Calculated properties

ScPd₂Ga (Fm3̄m) by rev-vdW-DF2 -> average DOS within approximately ±0.2 eV of the Fermi level 0.492 states/eV per atom, average Fermi velocity 6.300 10⁵ m/s
MgO, [110]–[001] shear strain: +1.5% by PBE0@PBE -> computed E_g (direct) 7.091 eV; vs experiment: unstrained MgO (Fm-3m): band gap 7.8 eV